We ran MACE-MPA-0 (machine-learned potential) on LiCaSn₂ (F4̄3m) and found that its volume is 27.0 Å³/atom.

When GaAl₂As₃ (I4̄m2) ((001)-plane biaxial strain: -1%) is calculated with GFN1-xTB (tight binding), the volume is 22.3 Å³/atom.

When magnesium orthosilicate (Mg₂SiO₄) (P3̄m1) is calculated with PBE, the volume is 10.8 Å³/atom. Experiment gives Mg2SiO4 (Pnma) a volume of 10.34 Å³/atom (296 K, diffraction).

We ran PBEsol on nickel oxide (NiO) (R3̄m) (-2% [112̄0] uniaxial strain) and found that its volume is 8.7 Å³/atom. In the lab, unstrained NiO (Fm-3m) shows a volume of 9.11 Å³/atom (diffraction).